DFT results

When Bi4Ge3O12 (I-43d) is measured, the band gap is 4.1 eV (eulytite, 298 K, approximate). HSEsol predicts that eulytine-type Bi₄Ge₃O₁₂ has a computed E_g of 4.97 eV.
DFT (PBE) gives alpha-AlNa₃F₆ a computed smallest direct band-gap energy E_g,dir of 6.72 eV.
As measured, SeO2 (P42/mbc) has a volume of 14.75 Å³/atom (286 K, diffraction). optB86b-vdW gives SeO₂ in P4₂/mbc a volume of 14.7 Å³ per atom.
In the lab, Cs2Sb (Pnma) shows a volume of 46.27 Å³/atom (diffraction). SCAN predicts that Cs₂Sb in Pnma has a volume of 49.1 Å³ per atom.
When CuKF3 (I4/mcm) is measured, a = 5.855, c = 7.852 Å (tetragonal distorted perovskite, X-ray diffraction). optB88-vdW gives tetragonal CuKF₃ in I4/mcm a lattice constant a of 5.831 Å and a lattice parameter c of 7.907 Å.
LAK gives B20 CoSi a volume of 10.9 Å³ per atom.
LAK gives AsSeI in P2₁/c a ΔH_f of -0.16 eV atom⁻¹.
As measured, ReSi (P213) has a formation enthalpy of -52.7 kJ/mol (cubic, 298 K, uncertainty 20.9 kJ/mol). optB86b-vdW predicts that ReSi in P213 has a ΔH_f of -0.26 eV atom⁻¹.
DFT (PBE) predicts that scheelite YLiF₄ has a ΔH_f of -3.76 eV atom⁻¹.
As measured, MgTi2O5 (Cmcm) has a Young's modulus of 250 GPa (298 K). r²SCAN0 predicts that karrooite (MgTi2O5) in Cmcm has a polycrystalline shear modulus G of 86.7 GPa, a tensile modulus (isotropic) of 226 GPa, a Poisson's ratio (polycrystalline average) of 0.304, an elastic stiffness c11 of 358 GPa, an elastic stiffness c12 of 168 GPa and an elastic stiffness c13 of 121 GPa.
As measured, GaP (F-43m) has a highest zone-centre phonon of 366 cm⁻¹ (300 K, infrared reflectivity). PBE+D3 gives zinc-blende GaP in F-43m (remark: without LO-TO splitting) a maximum zone-center phonon frequency (no LO-TO splitting) of 359 cm⁻¹.
In the lab, Ag2CrO4 (Pnma) shows a formation enthalpy of -731.74 kJ/mol (298 K). r²SCAN+D3 gives Ag2CrO4 in Pnma (remark: D3 may have made this false) a ΔH_f of -1.18 eV atom⁻¹.
In experiments on Fe2P (P-62m), the volume is 11.42 Å³/atom (85 K, diffraction). RPBE predicts that barringerite (Fe₂P) has a volume of 11.3 Å³ per atom.
DFT (PBEsol) gives MnPSe₃ in R3̄ a volume of 22.8 Å³ per atom.
B3LYP predicts that α-Li₃BO₃ has a clamped-ion dielectric permittivity ε(∞) of 2.45.
r²SCANh gives Ba₂B₆O₁₃H₄ in P2₁ a ΔH_f of -2.46 eV atom⁻¹.
In experiments on FeBr2 (P-3m1), the ordered moment is 3.9 μB (for Fe). revTPSS gives FeBr₂ in P3̄m1 a spin magnetic moment μ_S on the iron atom of 3.46 μB.
Experiment gives MgKF3 (Pm-3m) a = 4.01 Å (perovskite, cubic or pseudocubic cell). rev-vdW-DF2 predicts that perovskite MgKF₃ in Pm3̄m has a lattice constant a of 4.011 Å.
LAK gives KLuW2O8 in C2/c (remark: without LO-TO splitting) a maximum zone-center phonon frequency (no LO-TO splitting) of 947 cm⁻¹.
As measured, B4C (R-3m) has a bulk modulus of 240 GPa (ceramic, 298 K, sample density 2514 kg/m3, ultrasonic). PBE0 predicts that rhombohedral B₄C in R3̄m has a compression modulus of 240 GPa.
r²SCAN+rVV10 predicts that ZnBa₃Sb₂O₉ in P6₃/mmc has a cohesive energy of 5.04 eV atom⁻¹.
vdW-DF2 predicts that LiSrAlF6 in P-31c has a ΔH_f of -3.91 eV atom⁻¹.
Measurements on Bi2O3 (β, tetragonal, P-421c) find a band gap of 2.58 eV. HISS gives α-Bi₂O₃ in P2₁/c (structure from r2SCAN relaxation) a computed smallest direct band-gap energy E_g,dir of 4.08 eV.
Measurements on WCaSr2O6 (P21/c) find a = 5.77, b = 5.854 Å (powder X-ray diffraction, on the paper's own axes). r2SCAN meta-GGA gives WCaSr₂O₆ in P2₁/c a b lattice parameter of 5.877 Å.